{"formula": "orthorhombic ordered Mg0.75Zn0.25O", "sg": "No. 65", "xc": "DFT-PBEsol", "cell volume per atom [Å3/atom]": 9.4}
{"formula": "Mn2HgSn", "sg": "Pmmm", "case": "+1.5% biaxial strain in the (100) plane", "xc": "MACE-MPA-0 (machine-learned potential)", "cell volume per atom [Å3/atom]": 18.5}
{"formula": "rhombohedral AgSnTeSe", "sg": "No. 160", "xc": "PET-OMat-S (machine-learned potential)", "cell volume per atom [Å3/atom]": 25.9}
{"formula": "beta-bismuth(I) iodide", "expt.": "volume 39.78 Å³/atom (diffraction)", "xc": "PBE+D3(BJ)", "cell volume per atom [Å3/atom]": 39.4}
{"formula": "rhombohedral HoCr12B6", "sg": "No. 166", "xc": "DFT-PBE", "cell volume per atom [Å3/atom]": 10.8}
{"formula": "trigonal LiPbLaHf3O9", "sg": "No. 156", "xc": "MACE-MPA-0 (machine-learned potential)", "cell volume per atom [Å3/atom]": 14.3}
{"formula": "rhombohedral Cs2Cd2I3Br3", "sg": "No. 166", "xc": "SevenNet-0 (machine-learned potential)", "cell volume per atom [Å3/atom]": 39.6}
{"formula": "hexagonal PbCdSe2", "sg": "No. 187", "xc": "DFT (LDA)", "cell volume per atom [Å3/atom]": 31.6}
{"formula": "orthorhombic Ag5InSnSb", "sg": "No. 25", "case": "under biaxial strain of -1.5% in the (001) plane", "xc": "DFT-PBEsol", "cell volume per atom [Å3/atom]": 19.3}
{"formula": "trigonal ordered Sc0.5Ga0.5N", "sg": "No. 164", "xc": "DFT-PBEsol", "cell volume per atom [Å3/atom]": 10.3}
{"formula": "CuInI4", "sg": "P-3m1", "xc": "PBE+D3(BJ)", "cell volume per atom [Å3/atom]": 31.4}
{"formula": "tetragonal GeBiSbSe4", "sg": "No. 119", "xc": "DFT (LDA)", "cell volume per atom [Å3/atom]": 25.9}
{"formula": "orthorhombic ordered Ta0.4Nb0.6C", "sg": "No. 71", "xc": "PET-OMAD-S (machine-learned potential)", "cell volume per atom [Å3/atom]": 11.0}
{"formula": "tetragonal chromium orthoniobate", "sg": "No. 119", "case": "under biaxial strain of -0.5% in the (110) plane", "xc": "SevenNet-l3i5 (machine-learned potential)", "cell volume per atom [Å3/atom]": 12.5}
{"formula": "orthorhombic TiNiGe", "sg": "No. 62", "case": "P = 6 GPa", "xc": "DFT-r2SCAN", "cell volume per atom [Å3/atom]": 13.3}
{"formula": "rhombohedral Zn2PBr", "sg": "No. 160", "case": "under biaxial strain of +2% in the (0001) plane", "xc": "DFT (LDA)", "cell volume per atom [Å3/atom]": 22.5}
{"formula": "tetragonal RhIr5Al6", "sg": "No. 123", "xc": "DFT (LDA)", "cell volume per atom [Å3/atom]": 13.1}
{"formula": "monoclinic Cd3ZnS2Se2", "sg": "No. 6", "case": "under biaxial strain of +1.2% in the (001) plane", "xc": "Stillinger-Weber (force field)", "cell volume per atom [Å3/atom]": 25.4}
{"formula": "VSi2", "sg": "I4/mmm", "expt.": "VSi2 (P6422): volume 12.82 Å³/atom (diffraction)", "xc": "SevenNet-0 (machine-learned potential)", "cell volume per atom [Å3/atom]": 12.8}
{"formula": "hexagonal B2NP", "sg": "No. 187", "xc": "vdW-DF", "cell volume per atom [Å3/atom]": 13.5}
{"formula": "trigonal ordered W0.75Mo0.25Fe2", "sg": "No. 156", "xc": "EAM (force field)", "cell volume per atom [Å3/atom]": 12.9}
{"formula": "trigonal ZrTi2N3", "sg": "No. 164", "xc": "PET-OMat-S (machine-learned potential)", "cell volume per atom [Å3/atom]": 10.5}
{"formula": "rhombohedral TiMo", "sg": "No. 166", "xc": "PET-OMat-S (machine-learned potential)", "cell volume per atom [Å3/atom]": 16.3}
{"formula": "KLiNb2O6", "sg": "R32", "case": "at 16 GPa", "xc": "DFT-PBEsol", "cell volume per atom [Å3/atom]": 10.8}